DFT results

crystal; symmetry; system; functional; magnetic moment per atom [μ_B/atom]; measured
Fe3Ga; Pm-3m; on the lattice of Fe3Si; DFT (PBE); 1.7; -
Co2Ir; I4/mmm; at 10 GPa; PW91; 0.0; -
NiFe; R-3m; -0.5% uniaxial strain along [0001]; DFT (PBEsol); 1.6; unstrained NiFe (alloy, Fm-3m): saturation moment per atom 1.64 μB (magnetic induction)
cubic double perovskite Sr2MnMoO6; Fm-3m; -; LDA+U; 0.5; -